DFT results

With DFT (PBEsol), we obtain for Ta3NbSe16I2 (F222, #22) (+2% [001] uniaxial strain) a unit cell dimension a of 12.75 Å, a b-axis lattice constant of 13.25 Å, a cell parameter along the c axis of 13.64 Å, a calculated density of 6.202 g/cc, an average nearest-neighbor distance of 2.523 Å and a minimum first-shell distance around Ta of 2.581 Å.

With DFT (PBE), we obtain for PbTiO2S (Pmm2, #25) (remark: doubtful: it includes the strain energy of another functional's geometry) a formation energy of -1.76 eV/atom.

Calculations on SnO2 (P42/nmc, #137) with GW (G0W0 from PBE) yield a theoretical smallest direct gap of 2.067 eV. In the lab, SnO2 (P42/mnm) shows a band gap of 3.6 eV (bulk).

With r2SCAN+D3(BJ), we obtain for GeI4 (P-43m) a calculated density of 4.261 g/cc, an average nearest-neighbor distance of 2.517 Å, a unit cell dimension a of 6.092 Å and a Ge-site bond length averaged over the 4 nearest neighbours of 2.517 Å. In the lab, GeI4 (cubic, Pa-3) shows a density of 4.32 g/cm³.

Calculations on 1T-TaSe2 with r2SCAN+rVV10 (remark: doubtful: it includes the strain energy of another functional's geometry) yield a formation energy of -0.89 eV/atom.

With revPBE, we obtain for orthorhombic BaTiO3 (remark: doubtful: it includes the strain energy of another functional's geometry) a structural energy difference relative to the P4mm form of -1.46 meV atom⁻¹.

With DFT (PBE), we obtain for AuNi2Sn (P-6m2, #187) a DOS within ~0.2 eV of E_F of 0.524 states/eV per atom and a mean Fermi velocity ⟨v_F⟩ of 4.646 10⁵ m/s.

Calculations on Mg3ZnO4 (R-3m) with DFT (PBEsol) yield a mean atomic volume of 9.6 A^3/atom.

Calculations on cubic SrTiO3 (-4.5% biaxial strain parallel to (111), zero out-of-plane strain) with DFT (r2SCAN) yield a directionally averaged hole effective mass (harmonic mean) of 1.098 m0, an elastic strain energy of 77.76 meV atom⁻¹ and an avg. in-plane stress (+ = tension) of -25.72 GPa.

With mBJ, we obtain for PbZnO2 (P4mm) (+2.4% uniaxial strain along [110]) (remark: doubtful) a directionally averaged hole effective mass (harmonic mean) of 0.943 m0.

With Stillinger-Weber (force field), we obtain for ordered HgS0.75Te0.25 (P3m1, #156) a K_0 of 60 GPa.

Calculations on cubic BiO2 with DFT (PBEsol) yield a C44 of 35.60 GPa, a Voigt-Reuss-Hill Poisson ratio ν_VRH of 0.352, a polycrystalline P-wave velocity of 4.716 km s⁻¹, a v_t (polycrystal) of 2.252 km s⁻¹ and a Debye characteristic temperature from elastic data of 317.3 K.

Calculations on AuBiSeTe (P3m1, #156) (pressure: 2 GPa) with SCAN yield a DOS within ~0.2 eV of E_F of 0.205 states/eV per atom and a mean Fermi velocity ⟨v_F⟩ of 3.167 10⁵ m/s.

With WC, we obtain for Ba2SnPbO6 (Fm-3m, #225) (remark: doubtful: it includes the strain energy of another functional's geometry) a formation energy of -2.02 eV/atom.

With DFT (r2SCAN), we obtain for ordered W0.5Mo0.5Pt (Pmm2, #25) a unit cell dimension a of 2.734 Å, a b-axis lattice constant of 4.480 Å, a cell parameter along the c axis of 4.960 Å, a calculated density of 18.32 g/cc and an average nearest-neighbor distance of 2.734 Å.

Calculations on ordered MnP0.5As0.5 (P-6m2, #187) with DFT-LDA yield a net magnetization of 1.12 μ_B/atom.

Calculations on ZnSn2GeO4 (Cm, #8) with rev-vdW-DF2 yield a theoretical smallest direct gap of 1.260 eV.

Calculations on SrMn2As2 (P-3m1, #164) (antiferromagnetic order between adjacent (11-20) planes) with DFT (PBEsol) (remark: doubtful: the gap is so narrow that the bands may be crossed or inverted) yield a theoretical E_g of 0.02 eV.

With revPBE, we obtain for VMo2N3 (P63/mmc) a DOS within ~0.4 eV of E_F of 0.468 states/eV per atom.

Calculations on TaWMo2N4 (Pmm2, #25) with DFT (PBEsol) yield a DOS within ~0.2 eV of E_F of 0.458 states/eV per atom.

With DFT (PBEsol), we obtain for scheelite-type ThGeO4 (+0.75% biaxial strain parallel to (001)) (remark: without LO-TO splitting) an ω_max(Γ) of 740 cm⁻¹.

Calculations on RuPt3GeSi3 (Pm, #6) with PET-OMat-S (machine-learned potential) yield a G_Hill of 71.07 GPa, an isotropic Young's modulus in the Voigt–Reuss–Hill (VRH) scheme of 188.1 GPa, a Voigt-Reuss-Hill Poisson ratio ν_VRH of 0.323, a polycrystalline P-wave velocity of 4.876 km s⁻¹, a v_t (polycrystal) of 2.491 km s⁻¹ and a Debye characteristic temperature from elastic data of 334.8 K.

Calculations on ordered ZrSe1.5S0.5 (Cm, #8) with HSE06@PBE yield a theoretical smallest direct gap of 0.902 eV.

Calculations on HfTaNbC3 (I4mm, #107) with DFT-LDA yield a formation energy of -0.79 eV/atom.

Calculations on ordered Ga0.5Al0.5N (P3m1, #156) (+2.4% biaxial strain parallel to (0001)) with DFT (PBE) yield an ε_⊥ (normal to the (0001) plane) of -1.165 %.

Calculations on MnS (Cmc21, #36) (in the unit cell of MnSe) with DFT (r2SCAN) yield a net magnetization of 0.00 μ_B/atom.

Calculations on ThOs2B2 (Fddd, #70) (+0.5% biaxial strain parallel to (010)) with SevenNet-l3i5 (machine-learned potential) yield an elastic strain energy of 0.739 meV atom⁻¹ and an avg. in-plane stress (+ = tension) of 1.524 GPa.

With PW91, we obtain for WAl2 (Fm-3m, #225) (in the unit cell of TaAl2) a DOS within ~0.2 eV of E_F of 1.223 states/eV per atom and a mean Fermi velocity ⟨v_F⟩ of 3.376 10⁵ m/s.

Calculations on Pb2ZrSnO6 (Fm-3m, #225) (pressure: 7.5 GPa) with CHGNet 0.3.0 (machine-learned potential) yield a mean atomic volume of 13.9 A^3/atom.

Calculations on Mg2LaSbO6 (R-3) with DFT (PBEsol) yield a calculated density of 5.220 g/cc, an average nearest-neighbor distance of 2.050 Å, a unit cell dimension a of 5.573 Å and a Mg-site bond length averaged over the 9 nearest neighbours of 2.497 Å.

Calculations on MgGeNP (P3m1, #156) with DFT (PBEsol) yield a mean atomic volume of 16.7 A^3/atom.

Calculations on α-Si3N4 (P31c) (-1% uniaxial strain along [11-20]) with GFN1-xTB (tight binding) yield a mean atomic volume of 11.4 A^3/atom. Measurements on unstrained Si3N4 (P31c) find a volume of 10.49 Å³/atom (diffraction).